Calculated properties

crystal, space group, observed, theory, remark, result
bismuth thiophosphate, "Ibca, no. 73", "a = 10.601, b = 11.112, c = 19.661 Å (diffraction, on the paper's own axes)", PBE+D3, -, a-axis length 10.790 angstrom; unit-cell edge length b 10.689 angstrom; c-axis lattice parameter 19.198 angstrom
CeRu2Si2, "I4/mmm, no. 139", -, rev-vdW-DF2, -, bulk modulus B 153 GPa
orthorhombic gadolinium aluminate, -, "a = 5.305, b = 7.449, c = 5.254 Å (295 K, diffraction, on the paper's own axes)", LAK, -, a-axis length 5.340 angstrom; unit-cell edge length b 7.492 angstrom; c-axis lattice parameter 5.279 angstrom
platinum manganese, "P4/mmm, no. 123", "ordered moment 4.3 μB (for Mn, atomically ordered)", rev-vdW-DF2, -, spin magnetic moment of Mn 3.61 μB
half-Heusler ZrCoSb, -, bulk modulus 135 GPa, PBE+U, -, bulk modulus B 137 GPa
ZnB12O14(OH)10, P21/c, -, r2SCAN0, -, calculated minimum direct band gap 9.04 eV
argyrodite-type Ag8SiS6, "Pna21, no. 33", volume 19.59 Å³/atom (diffraction), rev-vdW-DF2, it relaxed far from the starting structure, atomic volume 19.6 Å³/atom
orthorhombic lithium borohydride, -, -, HSEsol, -, atomic volume 8.3 Å³/atom
"spinel cobalt(II,III) oxide", -, -, PBE0, the highest of several, LO phonon frequency at Γ 747 cm-1
BN, F-43m, C44 480 GPa, AM05, -, second-order elastic constant C33 793 GPa; second-order elastic constant C44 458 GPa; second-order elastic constant C66 458 GPa
zinc-blende GaP, F-43m, highest zone-centre phonon 364.2 cm⁻¹ (far-infrared ellipsometry), optB88-vdW, without LO-TO splitting, top zone-centre optical mode 345 cm-1
rock-salt NaCl, Fm-3m, bulk modulus 25 GPa (halite), DFT-LDA, -, bulk modulus B 32 GPa
CsCdAuS2, Cmme, -, hybrid DFT (HSE06), -, enthalpy of formation -0.82 eV atom⁻¹
Bi2Ga4O9, "Pbam, no. 55", -, r2SCAN0, -, enthalpy of formation -1.86 eV atom⁻¹
phenakite-type lithium molybdate, -, -, DFT (r2SCAN), "of the electrons alone, at long wavelengths", refractive index n 1.67; birefringence 0.00333
LiGaO2, Pna21, static permittivity 8.5 (for longitudinal-wave transducer element), DFT (PBE), -, εs 7.3